Simulation summary

Q: What does GGA-PBEsol give for RuO2 [P42/mnm] (+1.2% biaxial strain in the (001) plane)?
A: The perpendicular strain ε⊥ along the (001) normal is -0.918 %.

Q: What does GGA-PBE give for TiMoC [I-4m2]?
A: The theoretical Eg is 0.00 eV.

Q: What does r²SCAN give for epsilon-NbN [P63/mmc]?
A: The mean atomic volume is 10.8 Å3/atom.
Experimentally, NbN (Fm-3m) has a volume of 10.47 Å³/atom (diffraction).

Task: estimate the rev-vdW-DF2 result for Ge2BiGaSe5 [P3m1].
Answer: formation enthalpy -0.32 eV per atom

Q: What does GGA-PBEsol give for AgCrS2 [R3m] (ISPIN = 1)?
A: The total energy with respect to the ferromagnetically initialized calculation is 544.4 meV per Cr atom.

Task: estimate the GGA-PBE result for TaV3O8 [Cmmm] (remark: doubtful: it includes the strain energy of another functional's geometry).
Answer: formation enthalpy -2.57 eV per atom

Task: estimate the r2SCAN+D3(BJ) result for In2SeS [Amm2].
Answer: relative energy vs. Pm ordering 3.193 meV/atom

Q: What does GGA-PBEsol give for ZrOS [P213] (+2.25% biaxial strain in the (001) plane, other dimensions held)?
A: The average nearest-neighbor distance is 2.256 Å, the shortest O nearest-neighbour distance is 2.097 Å and the maximum distance from O to its first-shell neighbors is 2.110 Å.